Calculated properties

[r2SCAN meta-GGA] TaSbO₄ (Pnna), Sb 3d core-level photoemission, reference: antimony, in space group 166: EB referred to the valence-band maximum (VBM) = 528.63 eV, core-electron binding energy shift (ΔCEBE) = 0.43 eV, initial-state component of the XPS chemical shift = -1.23 eV, screening correction to the initial-state core-level shift = 1.66 eV
[r2SCAN meta-GGA] Cu₃V₂Sb₄ (P6₃/mmc): rms displacement of V along c at 298 K = 0.071 Å, u_rms of V perpendicular to c at 298 K = 0.067 Å, rms displacement of Cu along c at 298 K = 0.107 Å, u_rms of Cu perpendicular to c at 298 K = 0.127 Å, rms displacement of Sb along c at 298 K = 0.087 Å, u_rms of Sb perpendicular to c at 298 K = 0.083 Å
[r2SCAN+rVV10] Sr₆TeSe₂S₃ (C2/m): F_vib including zero-point energy at 50 K = 25 meV per atom, F_vib including zero-point energy at 100 K = 20 meV per atom, F_vib including zero-point energy at 200 K = -3 meV per atom, F_vib including zero-point energy at 298 K = -37 meV per atom, F_vib including zero-point energy at 600 K = -185 meV per atom, F_vib including zero-point energy at 1000 K = -441 meV per atom
[r2SCAN meta-GGA] NaErGeO4 (Pnma) (remark: 4f levels left out): energy above the hull (EAH) = 0.0 meV per atom, calculated density = 5.74 g cm⁻³
[HSE06 hybrid DFT] Ta₂La₃N₆ (I4/mmm), La 3d5/2 core-level photoemission: binding energy EB (EF = 0) = 826.72 eV
[HSE06 with spin–orbit coupling] orthorhombic Ni₂BaP₄: S (undoped, τ ∝ 1/DOS, 300 K) = -3 uV/K, S (undoped, τ ∝ 1/DOS, 600 K) = -4 uV/K, S (undoped, τ ∝ 1/DOS, 900 K) = -5 uV/K
[r2SCAN meta-GGA] gamma-manganese tetraphosphide: F_vib including zero-point energy at 50 K = 64 meV per atom, F_vib including zero-point energy at 100 K = 63 meV per atom, F_vib including zero-point energy at 200 K = 57 meV per atom, F_vib including zero-point energy at 298 K = 44 meV per atom, F_vib including zero-point energy at 600 K = -35 meV per atom, F_vib including zero-point energy at 1000 K = -195 meV per atom
[r2SCAN meta-GGA] scheelite-type SrMoO4 (I41/a), at 300 K: lattice contribution to the thermal conductivity parallel to a = 3.9 W/(m·K), lattice thermal conductivity along the b axis = 3.9 W/(m·K), c-axis lattice thermal conductivity = 3.3 W/(m·K) [observed: thermal conductivity 4.2 W/(m K) (in the basal plane, 300 K), thermal conductivity 0.041 W/(cm K) (scheelite, single crystal, along c)]
[r2SCAN with spin–orbit coupling] TiPbO₄ (I4₁md): number density of carriers of each sign without doping at 900 K = 1.1e+16 per cm³
[r2SCAN meta-GGA] ordered Mg₀.₂₅Zn₀.₇₅O (Cm): root-mean-square displacement of Mg along one axis at 298 K = 0.081 Å, root-mean-square displacement of Zn along one axis at 298 K = 0.085 Å, root-mean-square displacement of O along one axis at 298 K = 0.083 Å
[r2SCAN with spin–orbit coupling] Y3AgO6 (P-1) (remark: The undoped crystal's own electrons and holes change the coefficient by 10 μV/K or more up to 10¹⁸ per cm³ at 900 K, and the second set's often at heavier doping and lower temperature too. Those values hang on the gap, and on giving electrons and holes the same relaxation time. r2SCAN usually makes a gap too narrow. HSE06 gives these bands a gap of 2.47 eV): undoped electrical conductivity over relaxation time at 900 K = 0.0019 ×10¹⁸ per Ω m s
[r2SCAN+U] V₃MgO₆ (P1): computed smallest direct band-gap energy Eg,dir = 0.63 eV